tetragonal Al2Se2Te (I41md, tetragonal), -4.5% uniaxial strain along [100], other dimensions held by PBE0 -> calculated direct band gap 3.827 eV
CaMg5As4 (P-3m1) by HSE06 -> calculated direct band gap 1.959 eV
elpasolite K2LiAlH6, at 4.5 GPa by LDA -> calculated direct band gap 3.394 eV
orthorhombic B3As2Sb (Imm2, orthorhombic), +3% uniaxial strain along [010], other dimensions held by HSE06 -> calculated direct band gap 1.823 eV
Al2PAs (P-4m2) by MS1 -> calculated direct band gap 1.967 eV
cubic sodium cesium telluride NaCsTe (F-43m, cubic) by HSE06 -> calculated direct band gap 2.618 eV
trigonal Ca-Mg-Bi compound CaMg2Bi2 (P-3m1, trigonal), at 1 GPa by r²SCAN -> calculated direct band gap 1.233 eV
Mg2SnZn2Te5 (Imm2), on the lattice of Cd2SnZn2Te5 by HSE06 -> calculated direct band gap 1.985 eV
orthorhombic Y2SeO5 (Aem2, orthorhombic), on the lattice of Bi2SeO5 by HSE06+D3(BJ) -> calculated direct band gap 5.587 eV
cubic lead titanium fluoride PbTiF6 (Fm-3m, cubic), -3% uniaxial strain along [001] by HISS -> calculated direct band gap 5.787 eV
MgAl2S4 (R-3m) by evGW0@r2SCAN -> calculated direct band gap 4.160 eV; vs expt.: MgAl2S4 (Pnma): band gap = 4.33 eV (single crystal, 13 K, optical absorption)
Na2InBiI6 (R3) by HSE06 -> calculated direct band gap 2.261 eV
monoclinic RbCsAg3AuAs2 (Cm, monoclinic), on the lattice of RbCsAg3AuP2 by r²SCAN -> calculated direct band gap 1.101 eV
HfSn2GeO8 (Cmm2) by LDA -> calculated direct band gap 1.825 eV
Cs2Ag2ThS4 (C2/m) by r2SCAN+D4 -> calculated direct band gap 1.909 eV
rhombohedral lead magnesium tin telluride Pb2MgSnTe4 (R3m, rhombohedral), +2% biaxial strain in the (11-20) plane, other dimensions held by r²SCAN -> calculated direct band gap 1.066 eV
tetragonal LaSO (I4/mmm, tetragonal) by PBEsol0 -> calculated direct band gap 3.643 eV
cubic calcium fluoride by revPBE0 -> calculated direct band gap 10.73 eV; vs expt.: smallest direct gap = 11.7 eV (fluorite, single crystal, Γ15-Γ1 interband transition, above exciton peak, reflection spectra)
hexagonal silicon carbide (P-6m2, hexagonal), -3% uniaxial strain along [0001], other dimensions held by GW (G0W0@r2SCAN) -> calculated direct band gap 2.687 eV; vs expt.: unstrained SiC (cubic, F-43m): smallest direct gap = 6.0 eV (300 K)
rhombohedral CdGaSbSe (R3m, rhombohedral), -3% biaxial strain in the (0001) plane by HSE06 -> calculated direct band gap 0.800 eV, energy difference ΔE with respect to the unstrained lattice 19.06 meV per atom, average in-plane stress (tensile positive) -3.500 GPa
orthorhombic strontium yttrium copper selenide SrYCuSe3 (Cmcm, orthorhombic) by optPBE-vdW -> calculated direct band gap 1.380 eV
Pb5Se4Te (R-3m) by HISS+SOC -> calculated direct band gap 0.233 eV
orthorhombic magnesium indium aluminum oxide MgInAlO4 (Imma, orthorhombic) by r2SCAN+D3(BJ) -> calculated direct band gap 3.452 eV
Hg2Br3I (Cm), at 1 GPa by DD-r2SCANH -> calculated direct band gap 3.502 eV